At the DFT (r2SCAN) level, spinel Co₂ZnS₄ shows a bulk modulus of 117 GPa.

According to DFT (r2SCAN), BiCuSCl2 in Cmcm has a magnetic moment of 0.00 μB per atom.

At the r2SCAN+rVV10 level, tetragonal RuTiO₄ in I4₁md shows a calculated band gap of 0.00 eV.

According to r2SCAN+rVV10, VLuO₃ perovskite has a density of 8.43 g/cm³ and a cohesive energy of 6.95 eV/atom.

At the r2SCAN+U level, rhombohedral KVS₂O₈ in R-3 shows a bulk modulus of 27 GPa.

According to DFT-PBE, hexagonal Zn₄Na₁₁As₃ in P-6m2 has a formation energy of -0.26 eV per atom.

According to DFT (r2SCAN), tetragonal Pb₂TlSm in P4/mmm has a density of 11.21 g/cm³, an energy above competing phases of -9 meV/atom and a states at Fermi level of 0.34 per eV per atom.

According to DFT (r2SCAN), tetragonal YbHBr in P4/nmm has a volume of 19.7 Å³ per atom.

According to DFT (r2SCAN), hexagonal BaF₂ has a volume of 16.8 Å³ per atom. Measurements on BaF2 (Fm-3m) find a volume of 19.86 Å³/atom (diffraction).

According to r2SCAN+rVV10, double perovskite AgBa₂IO₆ has a magnetic moment of 0.00 μB per atom.

At the r2SCAN+D4 level, orthorhombic AuOBr in Cmme shows a density of 6.57 g/cm³ and an energy above competing phases of 44 meV/atom.

According to DFT (r2SCAN), orthorhombic Pt₂NbHf in Amm2 has a magnetic moment of 0.17 μB per atom.